DFT results

DFT-PBE predicts that ordered Ca0.5Sr0.5TiO3 in Pmm2, no. 25 (uniaxial [100] strain of +0.75%) has a calculated electronic band gap of 2.05 eV.

GFN1-xTB (tight binding) predicts that AlB5P6 in Amm2, no. 38 (0.5 GPa) has a calculated electronic band gap of 0.00 eV.

GW (G0W0@PBE) predicts that ordered Sn0.5Si0.5C in P63mc, no. 186 has a calculated electronic band gap of 2.25 eV.

MS2 gives manganese metagermanate ilmenite a calculated electronic band gap of 1.49 eV.

PBE+D3(BJ) gives SbVSe4 in P-6m2 (spins ferromagnetic) a calculated electronic band gap of 0.00 eV.

GW (G0W0@LDA) predicts that stishovite (silica) (sheared by +6.75% between the [001] and [110] axes) has a calculated electronic band gap of 8.14 eV. As measured, unstrained SiO2 (P42/mnm) has an optical gap of 8.75 eV (single crystal, 290 K, optical absorption threshold).

DFT-HSE06 predicts that Janus SnSSe in P3m1, no. 156 has a calculated electronic band gap of 1.47 eV. Experimentally, SnSSe (alloy, P-3m1) has a band gap of 1.59 eV (nanostructure, diffuse reflectance).

DFT-PBE predicts that ordered PbHgSe0.5Te1.5 in Cm, no. 8 (uniaxial [010] strain of +1.2%) has a calculated electronic band gap of 0.57 eV.

DFT-PBEsol predicts that a two-dimensional crystal of WZrS4 (+1% in-plane uniaxial strain perpendicular to the shortest lattice vector, other dimensions fixed) has a calculated electronic band gap of 0.00 eV.

GW (G0W0@PBEsol) predicts that ordered Ga0.5Al0.5N in P3m1, no. 156 (-1.5% (0001) biaxial strain) has a calculated electronic band gap of 3.79 eV.

DFT-PBE predicts that NiAs-type MoN in P63/mmc (-2.25% biaxial strain in the (11-20) plane) has a calculated electronic band gap of 0.00 eV. In experiments on unstrained MoN (hexagonal, ordered, P63mc), the band gap is 0 eV (a metal, no gap).

HSE06@PBE predicts that WMoS4 in P-3m1 has a calculated electronic band gap of 1.28 eV. When WMoS4 (alloy, P63/mmc) is measured, the band gap is 1.4 eV (photoluminescence at ambient conditions).

DFT (LDA) predicts that ScTaCl8 in P2, no. 3 has a calculated electronic band gap of 1.90 eV.

HSE06@PBE predicts that ordered CdS0.5Se0.5 in P3m1, no. 156 has a calculated electronic band gap of 1.55 eV.

HSE06@PBE gives a two-dimensional crystal of gallium telluride (fixed GaSe cell) a calculated electronic band gap of 1.40 eV.

DFT-r2SCAN gives Heusler TiFe2Sn (-1.5% (001) biaxial strain) a calculated electronic band gap of 0.30 eV.

WC predicts that Ba2ZrSnO6 in P4/mmm, no. 123 (+3% (100) biaxial strain) has a calculated electronic band gap of 1.39 eV. Measurements on unstrained BaZr0.5Sn0.5O3 (alloy, Pm-3m) find a band gap of 4.2 eV (UV-vis diffuse reflectance at room temperature).

rSCAN predicts that GaAlO3 in R32 has a calculated electronic band gap of 4.45 eV. Experiment gives GaAlO3 (alloy, R-3c) a band gap of 6.45 eV (film, XPS energy-loss onset).

HSE06@PBE predicts that KYSn2O6 in Amm2, no. 38 (5 GPa) has a calculated electronic band gap of 3.58 eV.

DFT-r2SCAN predicts that a sheet of SnGeSb4Te8 has a calculated electronic band gap of 0.67 eV.

HSE06@PBE gives a two-dimensional crystal of Mg2SiSe6S a calculated electronic band gap of 2.12 eV.

BLYP predicts that PtCu5Al2 in R-3m, no. 166 has a calculated electronic band gap of 0.00 eV.

DFT-PBEsol predicts that tetragonal CrB in I41/amd (+4.5% shear strain between [110] and [001]) has a calculated electronic band gap of 0.00 eV. When unstrained CrB (orthorhombic, Bf type, Cmcm) is measured, the band gap is 0 eV (metallic, no gap).

LAK predicts that β-silicon nitride in P63/m, no. 176 has a calculated electronic band gap of 5.36 eV. In the lab, Si3N4 (amorphous) shows a band gap of 5.0 eV (298 K).

WC gives Cs2In2Br3F3 in R3m, no. 160 a calculated electronic band gap of 2.38 eV.

DFT-PBEsol gives Sc5AlN6 in C2/m a calculated electronic band gap of 0.00 eV.

GFN1-xTB (tight binding) predicts that 2H-tungsten disulfide (remark: doubtful: it relaxed to a cell whose proportions differ from the given one's by over 8%) has a calculated electronic band gap of 1.85 eV. In experiments on WS2 (P63/mmc), the band gap is 1.3 eV (single crystal, p-type).

DFT-HSE06 predicts that ordered Zr0.5Ti0.5SSe in P3m1, no. 156 (biaxially strained by -4.5% in the (0001) plane, cell otherwise fixed) has a calculated electronic band gap of 0.00 eV.

GW (G0W0@PBE) gives HfPtSe4 in P2/m, no. 10 a calculated electronic band gap of 0.57 eV.

DFT-PBE gives Sn3As2 in Pn-3m, no. 224 (1.5 GPa) a calculated electronic band gap of 0.00 eV.

LAK gives Ti3PtSi4 in Pm, no. 6 a calculated electronic band gap of 0.00 eV.

PBE+D3(BJ) gives calcium stannate in Amm2, no. 38 a calculated electronic band gap of 1.84 eV. Measurements on CaSnO3 (Pnma) find a band gap of 4.4 eV (powder, diffuse reflectance).